Computed values

Calculations on cadmium tin phosphide (CdSnP2) [P-4m2] with DFT-PBEsol (remark: doubtful: it relaxed to a cell whose proportions differ from the given one's by over 8%) yield a volume of 25 Å3/atom.
With TM, we obtain for ZrW2AlC2 [P63/mmc] a volume of 13 Å3/atom.
Calculations on In3Al2P2Sb3 [R3m] (-1.2% [1-100] uniaxial strain) with PET-OMat-S (machine-learned potential) yield a volume of 30 Å3/atom.
Calculations on Ir7GeSi6 [P4/mmm] with SevenNet-0 (machine-learned potential) yield a volume of 14 Å3/atom.
With PET-MAD-S 1.6 (machine-learned potential), we obtain for Lu2AuCu [Pmc2_1] a volume of 21 Å3/atom.
Calculations on YIr2Ge2 [P4/nmm] with DFT-PBEsol yield a volume of 17 Å3/atom.
Calculations on Ba2Al2O5 [P4/mmm] (at 10 GPa) with DFT-PBEsol yield a volume of 13 Å3/atom.
With DFT-r2SCAN, we obtain for LaYAl2O6 [Imm2] (at 12 GPa) a volume of 10 Å3/atom.
With rigid-ion Morse (force field), we obtain for BaCu2O2 [I4_1/amd] (+1% [001] uniaxial strain) (remark: doubtful: it relaxed to a cell whose proportions differ from the given one's by over 8%) a volume of 16 Å3/atom. Experiment gives unstrained BaCu2O2 (I41/amd) a volume of 16.48 Å³/atom (diffraction).
Calculations on Co2Ni3Pt3Al4 [Pm] (5 GPa) with EAM (force field) (remark: doubtful: it relaxed to a cell whose proportions differ from the given one's by over 8%) yield a volume of 13 Å3/atom.
With DFT-r2SCAN, we obtain for HgZn4SeTe4 [Cm] a volume of 29 Å3/atom.
Calculations on rutile hafnia [P4_2/mnm] with rev-vdW-DF2 yield a volume of 12 Å3/atom. In experiments on HfO2 (P21/c), the volume is 11.53 Å³/atom (diffraction).
With DFT-r2SCAN, we obtain for BaMgTe2 [P4/mmm] a volume of 37 Å3/atom.
Calculations on Li2HfZr3N6 [Cm] (2 GPa) with DFT-r2SCAN yield a volume of 12 Å3/atom.
With rigid-ion Morse (force field), we obtain for hexagonal Gd2O3 [P-3m1] a volume of 15 Å3/atom. Experiment gives Gd2O3 (Ia-3) a volume of 15.70 Å³/atom (diffraction).
Calculations on Ba6SiGeO2 [I-42m] (+3% [110] uniaxial strain) with PET-OMat-S (machine-learned potential) yield a volume of 32 Å3/atom.
With OFR2, we obtain for bismuth monotelluride (BiTe) [Fm-3m] (under biaxial strain of +1.5% in the (001) plane) a volume of 34 Å3/atom. When unstrained BiTe (Fm-3m) is measured, the volume is 33.85 Å³/atom (diffraction).
Calculations on palladium (Pd) [Fm-3m] (under biaxial strain of +1.5% in the (111) plane) with LAK yield a volume of 17 Å3/atom. Experiment gives unstrained Pd (Fm-3m) a volume of 14.71 Å³/atom (diffraction).
With MACE-MPA-0 (machine-learned potential), we obtain for MgZnSn2P4O16 [C2/m] (+3% biaxial strain in the (001) plane) a volume of 13 Å3/atom.
With rVV10, we obtain for Na2BaSiSe4 [I-42m] a volume of 28 Å3/atom.
Calculations on Zn5Mn2Sb [I4mm] with DFT-PBEsol (remark: not the ground state) yield a volume of 15 Å3/atom.
Calculations on Co7Al [Fm-3m] (+0.75% biaxial strain in the (001) plane) with AM05 yield a volume of 11 Å3/atom.
With DFT-PBEsol, we obtain for uranium diantimonide (USb2) [P4/nmm] a volume of 26 Å3/atom. As measured, it has a volume of 26.59 Å³/atom (diffraction).
Calculations on B2 PdAl [Pm-3m] (under biaxial strain of +1.6% in the (001) plane) with LAK (remark: doubtful: the k-mesh, or the interpolation on it, may be too coarse) yield a volume of 15 Å3/atom.